Computed values

Ga5CuSe8 [P-42m]
functional: DD-r²SCANH with spin-orbit coupling
excess of the smallest direct bandgap over the fundamental bandgap at the DD-r2SCANH level: 0.07 eV

Rb3AuCl2 [P63/mcm]
functional: r²SCAN+rVV10
magnetic moment per atom: 0.00 μB/atom

GaIr2Li [Fm-3m]
functional: GGA-PBEsol
Allen–Dynes logarithmic average frequency: 9.0 meV
clean-limit London penetration depth: 30 nm
intrinsic coherence length ξ_0: 341 nm
Fermi-surface variation of the superconducting energy gap Δ: 75 %
twice the first moment of the Eliashberg function α²F(ω): 107 meV²
thermodynamic critical field μ₀H_c(T = 0 K): 25 mT

HfI3 [P63/mcm]
functional: r²SCAN+D4
minimum plasma energy over polarizations: 0.79 eV
negative of the ratio of the real to the imaginary part of the permittivity at 633 nm: 0.00
optical reflectance for 633 nm light: 12 %
solar absorptance α_s (flat surface): 75 %

TlSbS2 [C2/c]
functional: r²SCAN+rVV10
formation energy per atom: -0.40 eV/atom

WTe2O7 [Pmn21]
functional: r²SCAN+D4
remark: without LO-TO splitting
maximum zone-center phonon frequency (no LO-TO splitting): 945 1/cm

ThB2C2 [P4/mbm]
functional: r²SCAN
ρ: 8.28 g/cm^3
ΔE vs. competing phases: 21 meV per atom
cohesion energy: 7.16 eV/atom
electronic density of states at the Fermi level N(E_F): 0.22 per eV per atom

In3Ac4 [I-43d]
functional: GGA-PBE
formation energy per atom: -0.32 eV/atom

ZnNiTe [F-43m]
functional: r²SCAN+rVV10, from the optical spectrum
Drude plasma frequency: 3.21 eV

InPb3PSe3 [R3m]
functional: HSE
theoretical E_g^dir: 0.84 eV

UCu2O2Cl4 [I4/m]
functional: r²SCAN+D4
theoretical energy gap: 0.95 eV

CeBaAs2 [P63/mmc]
functional: Boltzmann equation in r²SCAN+rVV10
mean phonon thermal conductivity κ_ph at 300 K calculated using r2SCAN with van der Waals corrections: 7.04 W m⁻¹ K⁻¹

NiMgSrH4 [P213]
functional: r²SCAN+rVV10
formation energy per atom: -0.51 eV/atom

wurtzite ZnS [P63mc], temperature: 300, bands: hse06, carriers: holes, doping: 19
functional: derived from HSE06 and from r²SCAN's bands fitted to HSE06's (with spin-orbit coupling)
theoretical E_g (with SOC): 3.42 eV
measured: band gap 3.91 eV (2H, 2 K, gap at Gamma)

KPb2Br5 [I4/mcm]
functional: DD-r²SCANH with spin-orbit coupling
excess of the smallest direct bandgap over the fundamental bandgap at the DD-r2SCANH level: 0.07 eV

PdMgSi [F-43m]
functional: r²SCAN
formation energy per atom: -0.41 eV/atom

Tl2Pd2Sr [I4/mmm]
functional: GGA-PBEsol
formation energy per atom: -0.35 eV/atom

HfGeSi [Cmcm], compare: mixture
functional: RPBE
RPBE equilibrium volume: 17.64 Å^3/atom
E_form (GGA-RPBE): -0.473 eV/atom

Hg2Ba4P [P4/mmm]
functional: r²SCAN
formation energy per atom: -0.72 eV/atom

monoclinic NbAlO4 [C2/m]
functional: r²SCAN
formation energy per atom: -3.09 eV/atom

LiOH [I-42d]
functional: r²SCAN
cell volume per atom: 7.4 Å^3/atom
measured: LiOH (P4/nmm): volume 9.08 Å³/atom (diffraction)

hexagonal BiRb3
functional: r²SCAN+rVV10
maximum eigenvalue of the hole effective-mass tensor: 2.67 m_e
VB1–VB2 splitting at the VBM: 0.11 eV
minimum energy separation to the next conduction band for states near the CBM: 2.01 eV
smallest energy separation to the next band among states near the valence band maximum: 0.00 eV
mean effective mass m* of the heavier charge carrier: 2.53 m_e
electron vs. hole anisotropy contrast: 1.8

Zn5Li4Si3 [P-6m2]
functional: r²SCAN+rVV10, from the optical spectrum
Drude plasma frequency: 5.66 eV

ZrNbTe2I2 [Imm2]
functional: r²SCAN+rVV10
formation energy per atom: -0.86 eV/atom